Computed values

Formula  Space group  Theory  Atomic volume [Å³/atom]  experimental value
Mn3Te2Cl4  P2_1/c  r2SCAN+rVV10  24.7  -
magnesium manganese telluride MgMn4Te5  I4/mmm  r2SCAN+rVV10  28.2  -
LaSbTe3  R3m  r2SCAN+rVV10  35.8  -
thallium titanium telluride TlTiTe2  P-3m1  DFT-r2SCAN  29.3  -
Ta-Re-Au compound Ta6Re4Au  I4/mmm  DFT-r2SCAN  16.7  -
yttrium oxide Y4O5  C2  DFT-r2SCAN  16.7  -
BaZnSbTe4  Cmce  DFT-r2SCAN  38.1  -
BP (boron phosphide)  Pa-3  DFT-r2SCAN  11.1  BP (F-43m): volume 11.68 Å³/atom (diffraction)
hafnium tungsten oxide HfWO4  P-42_1m  DFT-r2SCAN  11.9  -
magnesium aluminum selenide MgAl2Se4  I-4  r2SCAN+rVV10  25.1  -
TaN2 (tantalum dinitride)  C2/m  r2SCAN+rVV10  14.3  -
Be4P2Te  I-4m2  r2SCAN+rVV10  15.5  -
iron molybdenum oxide Fe2MoO6  P2_1/c  r2SCAN+U  11.8  -
indium zirconium titanium nitride InZr2TiN5  Pmn2_1  DFT-r2SCAN  12.7  -
W-Ni-Cu compound WNiCu2  Pmm2  DFT-r2SCAN  12.4  -
Mg-Mo-Co compound MgMoCo  Pnma  DFT-r2SCAN  15.2  -